DFT-PBEsol run on c-boron monophosphide, at 6 GPa finished: lattice constant a = 4.471 Å, density = 3.105 g/cm³, mean distance to the nearest neighbour = 1.936 Å, shortest distance from B to its first shell of neighbours = 1.936 Å, longest distance from B to its first shell of neighbours = 1.936 Å, change in volume = -3.277 %; vs measured: BP (diamond-like, F-43m) at ambient pressure: density 2.966 g/cm³; BP (zinc blende, F-43m) at ambient pressure: a = 4.538 Å (single crystal, 100 K, single-crystal XRD)
DFT-PBEsol run on trigonal NiCuAl3 in P3m1 finished: lattice constant a = 4.061 Å, lattice constant c = 4.881 Å, density = 4.840 g/cm³, mean distance to the nearest neighbour = 2.424 Å